Simulation summary

r2SCAN meta-GGA gives the (110) surface of Ag3Cu7 (Pmmm) (6.1 Å film) (remark: doubtful: the cells may differ in a second way, such as a distortion that only some of them made, so their differences needn't come from the stated change) a work function of 4.6 eV.
GGA-PBEsol gives SrGaAlSe4 (P4/nbm) a volume of 26 Å³/atom.
HSE06 hybrid DFT gives a neutral missing sulfur atom (site 7 of 8) in Cd4Hg3ZnS8 (Pm) (32-site supercell, all Δμ = 0 relative to the elemental phases) (remark: doubtful: it includes the strain energy of another functional's geometry) a formation energy of 3.0 eV.
GGA-PBEsol predicts that copper at the iron position in L12-ordered Fe3Pt (substitution level 1/24) has a density of states within about 0.4 eV of the Fermi level of 1.192 states/eV per atom, a spin polarisation near the Fermi level of -28.16 %, a net spin moment of the cell of 62.28 μB and a largest spin moment on one atom of 2.638 μB.
GFN1-xTB (tight binding) gives nitrogen at the oxygen position (site 1 of 9) in titanium monoxide (TiO) (Pm) (substitution level 1/18) a density of states within about 0.4 eV of the Fermi level of 1.240 states/eV per atom.
GGA-PBEsol predicts that ZrFe4Ge2 (P42/mnm) has a longitudinal speed of sound in a polycrystal of 6.173 km/s, a transverse speed of sound in a polycrystal of 3.301 km/s and an elastic Debye temperature of 467.7 K.
HSE06 hybrid DFT gives a neutral P vacancy (next to 3 Al and 1 Ga) in GaAl2P3 (P63mc) (36-atom cell) a calculated widest gap near the Fermi level of 1.183 eV, a calculated gap between filled and empty levels of 0.000 eV, a net spin moment of the cell of 1 μB and a largest spin moment on one atom of 0.219 μB.
SCAN predicts that the (11-20) surface of magnesium cyanamide (MgCN2) (R-3m) (4.9 Å thick layer) has an ionization potential of 5.3 eV.
BEEF-vdW gives silicon at the gallium position (site 2 of 3) in Sr2Ga3Al (P-6m2) (substitution level 1/12) a density of states within about 0.4 eV of the Fermi level of 0.435 states/eV per atom.
HSE06 hybrid DFT predicts that a (001) film of HfNb6Mo2 (about 9 Å thick (on the ordered crystal's own axes), with Ta for the outermost Nb) has a calculated band gap of 0.0 eV.
r2SCAN meta-GGA gives selenium at the iodine position in Cs2TaI6 (Fm-3m) (substitution level 1/24) a density of states within about 0.4 eV of the Fermi level of 0.667 states/eV per atom.
GGA-PBEsol gives NdTiGe (P4/nmm) a density of states within about 0.2 eV of the Fermi level of 3.571 states/eV per atom, a spin polarisation near the Fermi level of 69.20 % and a largest spin moment on one atom of 3.167 μB. In experiments on it, the ordered moment is 2.6 μB (for Nd, 2 K, neutron powder diffraction).